Compound; Space group; Theory; Result; lab value
beryllium telluride (BeTe); P4_2/mnm; HSE06; calculated lowest direct bandgap 2.90 eV; BeTe (F-43m): smallest direct gap = 4.1 eV (298 K)
Sr6CaAl4O12Te; P4/mmm; HSE06; calculated lowest direct bandgap 1.89 eV; -
AlCaO6SrTa; I-4; HSE06; calculated lowest direct bandgap 5.48 eV; -
Al5P3Te3; P6_3; HSE06; "calculated lowest direct bandgap 2.06 eV; calculated E_g (with SOC) 1.99 eV"; -
CsMgSScSe2; Cmcm; HSE06; "calculated lowest direct bandgap 3.07 eV; calculated E_g (with SOC) 2.82 eV"; -
barium magnesium sulfide (Ba2MgS3); Pnma; HSEsol; "calculated lowest direct bandgap 3.08 eV; calculated E_g (with SOC) 3.05 eV; crystal density 4.09 g/cc; energy relative to the most stable decomposition products 3 meV atom⁻¹"; -
karrooite (MgTi2O5); Cmcm; HSE06; calculated lowest direct bandgap 4.54 eV; band gap = 3.6 eV (298 K)
NaSrSbO4; P21/c; HSE06; "calculated lowest direct bandgap 4.56 eV; calculated E_g (with SOC) 4.36 eV"; -
LiMgSSi; R-3m; HSE06; calculated lowest direct bandgap 1.50 eV; -
dzharkenite (FeSe2); -; HSE06; calculated lowest direct bandgap 1.52 eV; -
xenotime-type AsLuO4; -; r²SCAN; calculated lowest direct bandgap 4.62 eV; -
CaSiN2; I-42d; HSE06; calculated lowest direct bandgap 5.64 eV; CaSiN2 (Pbca): optical gap = 4.5 eV (at an unstated temperature, by diffuse reflectance)
AsCsSiTe; P-43m; HSE06; calculated lowest direct bandgap 2.44 eV; -
sodium vanadium oxide (Na3VO4); I-42m; r²SCAN; calculated lowest direct bandgap 4.51 eV; -
h-BN-type ZnO; P63/mmc; HSE06; "calculated lowest direct bandgap 2.77 eV; crystal density 5.92 g/cc; energy relative to the most stable decomposition products 66 meV atom⁻¹"; "ZnO (phase not stated): density = 5.68 g/cm³ (single crystal, hexagonal, class 6mm); ZnO (wurtzite, P63mc): band gap = 3.4 eV (300 K)"
InGa5Se4S2; Cm; HSE06; "calculated lowest direct bandgap 2.13 eV; calculated E_g (with SOC) 2.12 eV"; -